DFT results

- 4H-SnS2 in P63mc, #186, +5.4% shear strain between [0001] and [1-100]: rVV10 (remark: without LO-TO splitting) maximum zone-center phonon frequency (no LO-TO splitting) 330 cm-1; vs measured: unstrained SnS2 (P-3m1): highest zone-centre phonon = 339 cm⁻¹ (single crystal, room-temperature far-infrared reflectivity)